Simulation summary

compound & space group & system & theory & calculated electronic band gap [eV] & expt. \\
\hline
LaI3 & Cmcm & - & rVV10 & 1.72 & band gap = 3.3 eV \\
TaWMo$_{2}$P$_{4}$ & P3m1 & - & vdW-DF3-opt1 & 0.00 & - \\
MgCd$_{3}$Zn$_{2}$Te$_{6}$ & Cm & - & HSE & 1.82 & - \\
Ni$_{2}$AuZn & I-4m2 & - & BLYP & 0.00 & - \\
MoRu$_{2}$Ni(100) surface & Imm2 & t$_{film}$ = 4.1 Å & HSE & 0.00 & - \\
YScCS & P63mc & (11-20) surface, 8.9 Å film & optPBE-vdW & 0.39 & - \\
MgHf$_{4}$InN$_{2}$(11-20) surface & P-6m2 & t$_{film}$ = 6.4 Å & r²SCAN & 0.00 & - \\
Sc$_{2}$S$_{2}$Te(010) surface & Immm & t$_{film}$ = 12.6 Å & HISS & 2.31 & - \\
MoCoNi$_{2}$(001) surface & Cmcm & t$_{film}$ = 6.2 Å & GGA-PBEsol & 0.00 & - \\
Ag4Zn5Al & P4/mmm & (110) surface, 3.9 Å film & HSE & 0.00 & - \\
BaNbRhAs$_{2}$ & I-4m2 & - & HSE & 0.00 & - \\
Y$_{2}$Ag$_{2}$S$_{2}$TeSe & P1 & - & HSE & 1.58 & - \\